First-principles data

- tetragonal Al3NAs2 (I-4m2), +3% equibiaxial strain in (001): DFT (PBEsol) volume 18.0 Å³/atom
- MgGa2Se2Te2 (C2): DFT (PBEsol) volume 28.2 Å³/atom
- CuAl2-type NiTa2 (I4/mcm), +1% equibiaxial strain in (100): DFT (PBEsol) volume 15.4 Å³/atom; vs experiment: unstrained NiTa2 (I4/mcm): volume = 15.55 Å³/atom (diffraction)
- monoclinic SnZrHfS6 (Cm): SevenNet-l3i5+D3(BJ) (machine-learned potential) volume 22.0 Å³/atom
- cubic FeCrTa2 (Fm-3m), +1% equibiaxial strain in (001): DFT (PBEsol) volume 14.2 Å³/atom
- Al4NSb3 (I-42m), +3% uniaxial strain along [110]: MACE-MPA-0 (machine-learned potential) volume 23.6 Å³/atom
- hexagonal ordered Ge0.5Si0.5C (P-6m2), [1-100] axis strained uniaxially by +1%: PET-OMAD-S+D3(BJ) (machine-learned potential) volume 14.2 Å³/atom
- PdCaF6 (R-3): DFT (r2SCAN) volume 14.2 Å³/atom; vs experiment: volume = 14.18 Å³/atom (diffraction)
- stannite SnHgCu2S4, [110] axis strained uniaxially by -2%: HISS volume 21.1 Å³/atom
- Sn2GeSi5 (Cmm2): HSEsol+SOC volume 23.2 Å³/atom
- orthorhombic Zn6Au2AgHf3 (Immm): PET-OMat-S (machine-learned potential) volume 16.7 Å³/atom
- rhombohedral Sn4SSeTe2 (R3m): MACE-MPA-0 (machine-learned potential) volume 29.4 Å³/atom
- hexagonal Nb2Ca4S9 (P63/m): DFT (r2SCAN) volume 24.6 Å³/atom
- cubic MoMgSrBaO6 (F-43m): DFT (r2SCAN) volume 12.8 Å³/atom
- rhombohedral ordered HgSe0.5Te0.5 (R3m): Stillinger-Weber (force field) volume 30.8 Å³/atom
- tetragonal CuNaC2 (P4/mmm), -2% equibiaxial strain in (110): PET-OMAD-S (machine-learned potential) volume 16.4 Å³/atom